Simulation summary

* GaAlO3 in R-3, +1.6% biaxial strain in the (0001) plane: HSE06@PBE (remark: doubtful: the step to a band edge, which was taken from another method's bands, may not hold here) calculated bandgap energy 5.1 eV; vs lab value: GaAlO3 (alloy, R-3c): band gap 6.45 eV (film, XPS energy-loss onset)
* VAlO₄ in Cmmm: LAK calculated bandgap energy 0.6 eV
* CrSi₂ in P6₄22, +2.4% uniaxial strain along [0001]: HSE06 calculated bandgap energy 1.4 eV; vs lab value: unstrained CrSi2 (P6222): band gap 0.35 eV
* 3C-SiC in F-43m: PBE+D3(BJ) calculated bandgap energy 1.3 eV; vs lab value: band gap 2.2 eV (β (cubic, diamond-type))
* PdO2 in P42/mnm, at 8 GPa: r2SCAN calculated bandgap energy 0.0 eV
* Mo₃W₄N₇ in P6̄m2, +2.4% biaxial strain in the (11-20) plane, other dimensions held: PBE calculated bandgap energy 0.0 eV
* tetragonal SrSnO3 in I4/mcm: HSE06 calculated bandgap energy 3.1 eV; vs lab value: SrSnO3 (orthorhombic perovskite, Pnma): band gap 4.27 eV (indirect)
* Zn₂AsF in R3m, at 10 GPa: PBEsol calculated bandgap energy 0.5 eV
* Bi₂O₃ in Fd3̄m, +0.5% biaxial strain in the (111) plane: r2SCAN+D3(BJ) calculated bandgap energy 3.0 eV; vs lab value: unstrained Bi2O3 (δ): band gap 2.75 eV (indirect)
* Ta₅W₃ in Cmm2: LDA calculated bandgap energy 0.0 eV
* SnCdS2 in P4/mmm, +3% uniaxial strain along [100], other dimensions held: r2SCAN calculated bandgap energy 0.0 eV
* ilmenite TiCdO₃ in R3̄, +2% biaxial strain in the (0001) plane: HSE06 calculated bandgap energy 4.7 eV; vs lab value: TiCdO3 (R-3): band gap 4.03 eV (film, 174.85 nm, UV-Vis transmission)